Computed values

When a two-dimensional structure of WMoSe4 (Pm) (4 layers) is calculated with DFT (LDA) (remark: doubtful), the E_vac − E_CBM is 4.34 eV. When the (11-20) Cs4CdAsP surface (R3m) (9.3 Å film) is calculated with DFT-PBEsol, the E_vac − E_CBM is 2.13 eV. When the (100) surface of GeZrO4 (Cmmm) (9.9 Å film) is calculated with HSE06@PBE, the E_vac − E_CBM is 6.61 eV. When the (010) Ga3AlAs4 surface (Cm) (4.1 Å film) is calculated with HSE06@PBE, the E_vac − E_CBM is 3.44 eV. We ran revTPSS on the (0001) facet of low quartz (silica) (9.1 Å film) and found that its E_vac − E_CBM is 4.45 eV. In experiments on SiO2 (phase not stated), the electron affinity is 0.9 eV. When a sheet of SnPtSe4 (P21/m) (1 layer) is calculated with HSE06@PBE, the E_vac − E_CBM is 4.22 eV. When the (11-20) Zn2SSe surface (P3m1) (5.8 Å film) is calculated with PBE+D3, the E_vac − E_CBM is 3.44 eV. When the (100) surface of rutile SnO2 (P42/mnm) (12.0 Å film) is calculated with DFT-PBE, the E_vac − E_CBM is 6.62 eV. Measurements on SnO2 (P42/mnm) find an electron affinity of 5 eV. We ran DFT (LDA) on a two-dimensional structure of Sn2SSe (Amm2) (1 layer) (remark: doubtful) and found that its E_vac − E_CBM is 3.57 eV. We ran DFT-PBEsol on the (001) surface of rock-salt KCl (Fm-3m) (18.7 Å film) and found that its E_vac − E_CBM is 1.20 eV. Experiment gives KCl (Fm-3m) an electron affinity of 0.38 eV (single crystal, additively coloured crystal with K colloids, 300-450 C, assuming metal work function 2.2 eV, electronic conductivity temperature dependence). We ran DFT-HSE06 on the (110) surface of AlSb (F-43m) (13.1 Å film) and found that its E_vac − E_CBM is 3.96 eV. Experimentally, it has an electron affinity of 3.65 eV (single crystal, (110) face, photoelectric threshold minus gap). We ran PBE+D3(BJ) on the (11-20) MgInAlO4 surface (R3m) (8.3 Å film) and found that its E_vac − E_CBM is 3.83 eV. When a two-dimensional structure of HfPtS2Se2 (Pm) (2 layers) is calculated with PBE+D3(BJ) (remark: doubtful), the E_vac − E_CBM is 4.67 eV. When a two-dimensional structure of Cd2AsPSe6 (R3) (4 layers) is calculated with HSE06@PBE, the E_vac − E_CBM is 4.67 eV. We ran HSE06@PBE on a two-dimensional structure of Ga2SeS (R3m) (2 layers) (remark: doubtful) and found that its E_vac − E_CBM is 3.94 eV. When the (100) magnesium metasilicate surface (C2/m) (20.8 Å film) is calculated with HSE06@PBE, the E_vac − E_CBM is 3.01 eV. When the (11-20) InAlAsP surface (P3m1) (6.2 Å film) is calculated with DFT-r2SCAN, the E_vac − E_CBM is 4.28 eV. We ran DFT-PBEsol on the (100) o-hafnium oxide surface (Pca21) (5.2 Å film) and found that its E_vac − E_CBM is 3.37 eV. In the lab, HfO2 (phase not stated) shows an electron affinity of 2.5 eV. We ran DFT-PBEsol on the (11-20) Sn2GeSi surface (R3m) (8.6 Å film, hydrogen-capped) and found that its E_vac − E_CBM is 3.61 eV. When the (111) magnesium phosphide surface (Pn-3m) (3.5 Å film) is calculated with DFT-r2SCAN, the E_vac − E_CBM is 2.62 eV. We ran WC on the (11-20) InAl2P3 surface (P3m1) (8.0 Å film) and found that its E_vac − E_CBM is 4.19 eV. We ran DFT (LDA) on the (110) rock salt calcium selenide surface (Fm-3m) (6.2 Å film) and found that its E_vac − E_CBM is 3.10 eV. Experimentally, CaSe (Fm-3m) has an electron affinity of 2.32 eV (temperature dependence of conductivity and thermionic emission). We ran PBE+D3 on a two-dimensional structure of SnBeS2 (Cm) (2 layers) (remark: doubtful) and found that its E_vac − E_CBM is 4.28 eV. We ran DFT-PBEsol on a sheet of ScInSb2Te6 (remark: doubtful) and found that its E_vac − E_CBM is 4.75 eV.